First-principles data

Compound, Symmetry, Case, Theory, Remark, Average volume per atom [Å³ per atom], lab value
C4N5S3, P-1, uniaxial strain ε = +2% along [010], r2SCAN+D3(BJ), -, 14, "unstrained C4N5S3 (P-1): volume 13.91 Å³/atom (293 K, diffraction)"
MgScZr, I4mm, -, PBEsol, -, 23, -
PuGa, I4/mmm, -, PBEsol+D3(BJ)-ATM, doubtful: it relaxed to a cell whose proportions differ from the given one's by over 8%, 18, -
cubic double perovskite lead scandium tantalate, -, -, SevenNet-0 (machine-learned potential), -, 14, -